Calculated properties

When CClN in I4mm is calculated with vdW-DF3-opt1, the calculated electronic band gap is 5.10 eV.

When chalcopyrite CuInTe2 is calculated with PET-OMat-S (machine-learned potential), the mean atomic volume is 31.2 Å^3/atom. When it is measured, the volume is 29.33 Å³/atom (diffraction).

We ran DFT-r2SCAN on IrInS4 in P2/m and found that its incompressibility is 71 GPa.

We ran r²SCAN+SOC on Ti2RuGe2 in P4/mbm and found that its formation enthalpy is -0.63 eV per atom.

When wurtzite ZnTe (+2% [11-20] uniaxial strain) is calculated with DFT-r2SCAN, the calculated electronic band gap is 1.75 eV. Measurements on ZnTe (P63mc) find a band gap of 2.3 eV (nanostructure, micro-photoluminescence of single nanowires at room temperature).

We ran DFT (LDA) on LiNaAl2Se4 in Amm2 (remark: doubtful: it includes the strain energy of another functional's geometry) and found that its relative energy E_rel (reference: I-42m ordering) is 7.404 meV per atom.

We ran SevenNet-l3i5 (machine-learned potential) on Ba2GaO4 in I4/mmm and found that its isotropic shear modulus μ (Hill approximation) is 35.68 GPa, its Young's modulus (Voigt–Reuss–Hill average) is 92.79 GPa, its C11 is 123.4 GPa, its C12 is 57.12 GPa, its C13 is 53.08 GPa and its C33 is 124.0 GPa.

When HfZrPdS6 in P1 (biaxial ε∥ = -1%, (010) plane) is calculated with rev-vdW-DF2, the calculated electronic band gap is 0.60 eV.